Simulation summary

| formula | space group | case | expt. | method | remark | theoretical least direct gap [eV] |
|---|---|---|---|---|---|---|
| hematite (Fe2O3) | - | - | smallest direct gap 2.58 eV (corundum, photoelectrochemical spectral response) | DFT-HSE06 | - | 3.44 |
| rhombohedral AlNdO3 | - | - | - | r2SCAN+D3 | 4f levels left out | 4.78 |
| monoclinic Cu2GeS3 | Cc, No. 9 | - | band gap 1.59 eV (exciton photoluminescence) | RPBE | - | 0.12 |
| KAsSe2 | Cc, No. 9 | - | - | r2SCAN+D4 | - | 1.92 |
| rock-salt RbBr | Fm-3m | on the r2SCAN+rVV10 structure | band gap 7.2 eV | r2SCAN with spin-orbit coupling | - | 4.82 |
| CuAlTe2 | I-42d | - | band gap 2.06 eV | vdW-DF3-opt2 | - | 1.06 |
| T′-Nd2CuO4 | I4/mmm | on the r2SCAN+U structure | - | B3LYP | 4f levels left out | 2.72 |
| Sn2P2Se6 | P21/c, No. 14 | geometry: r2SCAN-rVV10 | band gap 1.73 eV (single crystal) | DD-RSH-CAM with spin-orbit coupling | - | 1.87 |
| pyrite-type OsS2 | Pa-3 | - | - | LAK | - | 0.71 |
| Ca10Ge16B6O51 | Pba2, No. 32 | - | - | r2SCANh | - | 4.88 |
| potassium niobium oxide KNb3O8 | Cmcm, No. 63 | - | - | DFT-HSE06 | - | 4.35 |
| rhombohedral GeTe | - | - | - | optB88-vdW | - | 0.83 |
| α-P4S3 | - | - | - | PBE0 | it relaxed far from the starting structure | 4.53 |
| silver palladium oxide Ag2PdO2 | Immm, No. 71 | r2SCAN-optimized structure | - | evGW0 | - | 1.82 |
| Nd2Te3 | Pnma | - | Nd2Te3 (Th3P4 type, I-43d): band gap 0.6 eV | HSE06+D3 | 4f levels left out | 0.19 |
| scheelite-type BaMoO4 | I41/a | - | optical gap 4.47 eV (scheelite, powder, ball-milled 30 min at 850 rpm, crystallite size 27 nm, UV-Vis absorption) | revTPSS | - | 4.16 |